First-principles data

In5MgCa2 (No. 139) was studied in r²SCAN, where its ΔE_f equals -0.4 eV atom⁻¹.
BiBa6Sb2P (No. 14) was studied in r2SCAN+rVV10, where its absolute value of eQV_zz/h at the antimony nucleus equals 91.7 MHz, its highest nuclear quadrupole resonance frequency of antimony equals 25.8 MHz, its electric field gradient V_zz at P equals 1.86 ×10²¹ V/m² and its η_Q(P) equals 0.46.
Within r2SCAN+rVV10, C6H8N3O9PPb (No. 2) is found to have a 1s orbital population per H atom (occupied states) of 0.6 and a VBM-referenced center of mass of the occupied H 1s partial DOS of -5.63 eV.
Pt3Pd8Mg2 (No. 2) was studied in r²SCAN, where its elastic stiffness constant C24 equals 5.7 GPa, its elastic stiffness constant C25 equals -12.7 GPa, its elastic stiffness constant C26 equals 22.6 GPa, its elastic stiffness constant C34 equals -16.2 GPa, its elastic stiffness constant C35 equals -9.9 GPa and its elastic stiffness constant C36 equals -11.6 GPa.
Within r²SCAN, IrCa2Sr (No. 62) is found to have a 5d orbital population per Ir atom (occupied states) of 8.9 and an occupied Ir 5d band centre relative to E_F of -1.86 eV.
Within r²SCAN, NdCsP4O12 (No. 4) (remark: 4f levels left out) is found to have an E_hull of 7 meV atom⁻¹ and a D_calc of 3.42 g/cm3.
Within r²SCAN, CoHf3 (No. 44) is found to have a nearest-neighbour bond length d(Hf–Co) of 2.53 Å.
Within r²SCAN, Al2Au5Pd5 (No. 12) is found to have an avg. Bader charge (Pd) of -0.37 e, an avg. Bader charge (Au) of -0.40 e and an avg. Bader charge (Al) of 1.92 e.
Al3Zn3Ag (No. 176) was studied in r²SCAN, where its intensity reflection coefficient at 450 nm equals 87 %, its intensity reflection coefficient at 550 nm equals 87 %, its intensity reflection coefficient at 633 nm equals 87 % and its intensity reflection coefficient at 650 nm equals 87 %.
Experimentally, Al4B2O9 (phase not stated) has a formation enthalpy of -1121.1 kcal/mol (298 K). Al8O5(BO4)(BO3)3 (C2/m) was studied in r²SCAN, where its ΔE_f equals -3.1 eV atom⁻¹.
IrNiFe6 (No. 123) was studied in r²SCAN, where its local magnetic moment on Ni equals 1.08 μB and its local magnetic moment on Ir equals 0.81 μB.
UNa2Cl6 (No. 136) was studied in r2SCAN+U, where its m_h* (ab plane) equals 21 m_0.
Measurements on Mn3Na2Cl8 (R-3m) find a volume of 24.19 Å³/atom (diffraction). Mn3Na2Cl8 (No. 12) was studied in r2SCAN+U, where its atomic volume equals 24 Å^3/atom.
Ga2Zn5Mg3 (No. 15) was studied in r²SCAN, where its atomic volume equals 17 Å^3/atom.
Within r²SCAN, the 193Ir Mössbauer parameters of Ir4RuSc5 (No. 123) is found to have a site-averaged isomer shift δ_IS (rel. to Ir metal) of 1.10 mm/s.
Within r2SCAN shifted to the HSE06 gap, KCuTiSe3 (P21/m) is found to have a computed offset of the absorption onset above the band gap of 0.17 eV, a direct-transition absorption onset at α = 10 × 10⁴ cm⁻¹ of 1.69 eV, a direct optical absorption coefficient α at λ = 589 nm of 27 per μm and a η_max of an ideal 0.5 μm thick solar cell (direct transitions only) of 20.9 %.